DFT results

HSEsol predicts that β-silver orthomolybdate has a computed Eg^dir of 3.52 eV, a computed SOC-corrected band gap of 3.43 eV and a density ρ of 6.34 g/cc. In experiments on Ag2MoO4 (Fd-3m), the optical gap is 3.38 eV (the highest of five samples, the lowest being 3.30 eV, at an unstated temperature, by diffuse reflectance, on a powder) and the density is 6.18 g/cm³ (cubic, 298 K).
DFT-PBEsol gives Sc3Hf11C13 in R-3m a shear modulus G of 163 GPa and an elastic modulus (E) of 390 GPa.
DFT-r2SCAN gives ZnNb₃₅O₃₆ in Pmmm, orthorhombic a net magnetic moment μ of 0.00 μB per atom.
DFT-r2SCAN predicts that La₁₂Ce₄OTe₃₁ in Cm, monoclinic (remark: the magnetic order is undecided) has a maximum atomic magnetic moment μ_max of 1.05 Bohr magnetons and a net magnetization of 0.00 T.
DD-r²SCANH with spin-orbit coupling gives Mg₃Sc₂Al₈Te₈S₁₀ in R3̄m, rhombohedral an offset of the lowest direct gap above the band gap computed with DD-r²SCANH of 0.46 eV.
r²SCAN+rVV10 gives Cd₂ZnTe₃ in Cc, monoclinic a cell volume per atom of 32.3 Å³/atom.
r²SCAN+rVV10 predicts that Rb₂Ni₉In₈Ga₃ in R3̄m, rhombohedral has a bulk modulus of 44 GPa.
DFT-r2SCAN predicts that the (010) facet of Li₂Ga₂TiGeO₈ in P2₁2₁2₁, orthorhombic has a specific surface energy of 0.98 J/m².
r²SCAN+rVV10 predicts that CaPt(CN)₄ in I4/m, tetragonal has a net magnetic moment μ of 0.00 μB per atom.
DFT-r2SCAN predicts that CaPdF₄ in I4/mcm, tetragonal has an enthalpy of formation of -2.82 eV per atom.
r²SCAN+U gives Y₇GeW₈O₃₂ in P1, triclinic (remark: the magnetic order is undecided) a net magnetic moment μ of 0.02 μB per atom.
DFT-r2SCAN gives Ba₂Sc₂O₅ in P4/mmm, tetragonal a cell volume per atom of 15.7 Å³/atom.
DFT-r2SCAN gives lithium ditungstate (Li₂W₂O₇) in P2₁/c, monoclinic an enthalpy of formation of -2.35 eV per atom.
r²SCAN+rVV10 predicts that the (201̄) facet of NiTe₃ in C2/m, monoclinic (spin polarization neglected) has a specific surface energy of 0.34 J/m².
DFT-r2SCAN predicts that the (011) facet of Rb₂KHgInTeS₃ in P2₁/c, monoclinic has a VBM depth below vacuum of 3.87 eV.
RPBE gives the (131) facet of Pd₅Cd in Cmmm, orthorhombic a RPBE adsorption energy of H of -0.48 eV, a RPBE adsorption energy of S of -1.29 eV and a hydrogen adsorption energy minus sulfur adsorption energy calculated with the RPBE functional of 0.80 eV.
RPBE gives the (110) facet of LuNi₄Si in Cmmm, orthorhombic a RPBE adsorption energy of N of -0.83 eV.
DFT-r2SCAN predicts that Zr12Sn2TcSiO32 in Fmm2 (species: O2) has an energy required to liberate one O₂ molecule of 5.11 eV per molecule and a weight fraction released as O₂ in the first step of 1.9 %.
DFT-r2SCAN gives YHfPd₆ in P6₃/mmc, hexagonal an enthalpy of formation of -0.87 eV per atom.
DFT-HSE06 predicts that Sr₂MnGeO₆ in Fm3̄m, cubic has a computed band gap Eg of 1.63 eV.
DFT-r2SCAN predicts that Rb₃PbLa₄Ta₅O₂₁ in P2₁/m, monoclinic has a weighted surface energy γ̄ (Wulff shape) of 0.32 J/m², a fraction of the Wulff shape covered by the predominant {hkl} family of 42 %, a particle flatness (Wulff model) of 1.05, an equilibrium crystal shape (ECS) elongation of 3.51, a Wulff shape sphericity Ψ of 0.72 and a 5 nm particle formation energy of -3.036 eV per atom.
r²SCAN+U predicts that Ba₃ScTi₂O₉ in Cmcm, orthorhombic has a net magnetic moment μ of 0.00 μB per atom.
HSEsol gives Zn₃₀OTe₂₄S₅ in P1, triclinic a cell volume per atom of 25.6 Å³/atom.
DFT-r2SCAN predicts that SrHg₄O₅ in I4/m, tetragonal has a density ρ of 10.71 g/cc, a ΔE vs. competing phases of 148 meV atom⁻¹, a cohesive energy of the solid of 2.62 eV per atom and an electronic DOS g(EF) of 0.14 per eV per atom.